First-principles data

As measured, ScFe2 (P63/mmc) has a net moment of 0.967 μB/atom (at 4.2 K, by magnetometry). According to GGA-PBEsol, C14 ScFe2 in P6_3/mmc has a net spin moment of 0.8 μ_B/atom. At the BLYP level, Co2NiGaN in P4/mmm shows a net spin moment of 0.4 μ_B/atom.